Simulation summary

Compound & Symmetry & Case & Functional & Remark & Result & experimental value \\
\hline
CuAlTe2 & I-42d & - & HSE & - & computed E$_{g}$ 2.22 eV & band gap 2.06 eV (approximate) \\
Al$_{4}$Sb$_{2}$Te$_{2}$Se & No. 9 & - & r2SCAN+rVV10 & - & density 4.27 g/cc; formation energy with respect to competing phases 31 meV atom⁻¹; E$_{coh}$ 3.59 eV/atom & - \\
MoReB & No. 69 & - & r²SCAN & - & B$_{0}$ 354 GPa & - \\
Ga2Te3 & Cc & Si on Ga's site & the study of a defect (r2SCAN+rVV10, against HSE06's band edges) & - & defect formation energy at mid-gap under the most favorable growth conditions 0.85 eV & - \\
BeB$_{12}$H$_{12}$ & No. 15 & - & HSE & - & computed E$_{g}$ 6.90 eV & - \\
NaLiMgSiTe$_{4}$ & No. 82 & - & r²SCAN & - & shear modulus G 8 GPa; modulus of elasticity 23 GPa & - \\
Rb2Si3O7 & P63/mmc & - & r²SCAN & - & E$_{b}$ (hydrogenic donor) 156.76 meV; hydrogenic donor radius 6.5 Å; effective static dielectric constant seen by a point charge 7.4 & - \\
SrLa$_{3}$MgCoO$_{8}$ & No. 38 & - & r2SCAN+U & - & formation energy -3.11 eV/atom & - \\
BaY2Pd3 & Cmcm & - & r²SCAN & - & V/N 25.5 Å3/atom & - \\
In$_{3}$GaO$_{6}$ & No. 206 & - & r2SCAN+rVV10 & - & density 6.97 g/cc; formation energy with respect to competing phases 38 meV atom⁻¹; E$_{coh}$ 4.74 eV/atom & - \\
Ti$_{4}$Al$_{3}$Si & No. 123 & - & r²SCAN & - & formation energy -0.48 eV/atom & - \\
BiSnI$_{5}$ & No. 12 & - & r2SCAN+rVV10 & - & shear modulus G 6 GPa; modulus of elasticity 16 GPa & - \\
MgHfGe$_{3}$O$_{9}$(010) surface & No. 2 & - & r²SCAN & may be polar & surface energy γ 1.76 J m⁻² & - \\
Ga$_{5}$IrSi$_{3}$O$_{15}$(001) surface & No. 11 & - & r²SCAN & - & VBM depth below vacuum 6.63 eV & - \\
AgAlF$_{8}$ & No. 12 & nonmagnetic calculation & r2SCAN+rVV10 & - & V/N 13.0 Å3/atom & - \\
KNb$_{5}$O$_{8}$ & No. 83 & - & r²SCAN & - & shear modulus G 91 GPa; modulus of elasticity 235 GPa & - \\
MgSc5N6 & C2/m & - & r²SCAN & 100% if the elements aren't told apart & surface area fraction of the dominant form on the equilibrium crystal shape 67 % & - \\
KAg$_{3}$GaTa$_{3}$O$_{12}$ & No. 11 & neutral O vacancy, oxygen chemical potential at its upper limit & GGA-PBEsol & - & E$_{form}$ 0.30 eV & - \\
CaCo$_{7}$Si$_{3}$ & No. 139 & - & r²SCAN & - & B$_{0}$ 148 GPa & - \\
ZrNiAs(210) surface & No. 62 & - & RPBE & - & E$_{ad}$ of H using RPBE -0.64 eV & - \\
YSiTe$_{3}$ & No. 148 & - & G0W0 with spin-orbit coupling & - & computed E$_{g}$ 1.87 eV & - \\
orthorhombic Cr2Mo3O12 & Pbcn & - & HSE & - & computed E$_{g}$ 4.14 eV & - \\
Li$_{2}$Ag$_{4}$Mg$_{3}$Cd$_{3}$F$_{18}$ & No. 127 & - & r2SCAN+rVV10 & - & V/N 11.8 Å3/atom & - \\
Mg$_{2}$GaPN$_{4}$ & No. 31 & - & derived from a search for surface states (r2SCAN) & may differ on a face or cut of like energy & semi-local surface gap normalised to the bulk value, E$_{g}$,surf/E$_{g}$,bulk 85 % & - \\
BaZn$_{2}$Ga$_{2}$N$_{4}$ & No. 84 & - & GGA-PBEsol & - & computed direct band gap 0.96 eV & - \\
Y$_{2}$Pd(211) surface & No. 227 & - & r²SCAN & - & surface energy γ 1.14 J m⁻² & - \\
rhombohedral KNbO$_{3}$ & - & - & r2SCAN+rVV10 & - & formation energy -2.83 eV/atom & KNbO3 (orthorhombic perovskite, Amm2): formation enthalpy -1336 kJ/mol, or -2.769 eV/atom (powder, 298 K, oxide melt solution calorimetry with thermochemical cycle) \\
Mg$_{3}$Ni$_{5}$Pt & No. 166 & - & r²SCAN & - & magnetic moment 0.20 μB/atom & - \\
Hf$_{5}$Ir$_{3}$B & No. 193 & - & GGA-PBEsol & - & V/N 16.9 Å3/atom & - \\
tetragonal ZrOS & No. 129 & - & r2SCAN+rVV10 & - & V/N 13.7 Å3/atom & ZrOS (P213): volume 15.40 Å³/atom (diffraction) \\
FeSi(010) surface & No. 62 & - & r²SCAN & - & surface energy γ 2.07 J m⁻² & - \\
CeHf7O16 & P1 & - & r²SCAN & - & formation energy -3.75 eV/atom & - \\